DFT results

1. Ag3SiS4 (#31): r2SCAN volume 22 Å³/atom
2. Y4SnN3 (P63/mmc): r2SCAN volume 18 Å³/atom
3. Cs3SbS3 (#198): r2SCAN+rVV10 volume 38 Å³/atom
4. Th5GeAs4 (#71): r2SCAN volume 27 Å³/atom
5. Ga4Zn2Ba3 (#187): r2SCAN+rVV10 volume 28 Å³/atom
6. Sn2Ti3O10 (#35): r2SCAN+rVV10 volume 11 Å³/atom
7. AgAlO2 (P63/mmc): r2SCAN volume 11 Å³/atom [measured: volume 11.09 Å³/atom (diffraction)]
8. HoZrCo4 (F-43m): r2SCAN volume 14 Å³/atom
9. AlCd2AgSe4 (#121): r2SCAN volume 27 Å³/atom
10. Bi3TeS2 (#164): r2SCAN+D4 volume 30 Å³/atom
11. NbTe4Br (#2): HSE06 volume 35 Å³/atom
12. MnCaSrO4 (#107): r2SCAN+U volume 12 Å³/atom
13. In16Ni3Ca4 (#123): r2SCAN volume 23 Å³/atom
14. MnTiO4 (P21/c): r2SCAN+U volume 10 Å³/atom
15. Ca2Cu3AlGe4 (C222): r2SCAN volume 18 Å³/atom
16. CuAlTeSe (Cc): r2SCAN volume 24 Å³/atom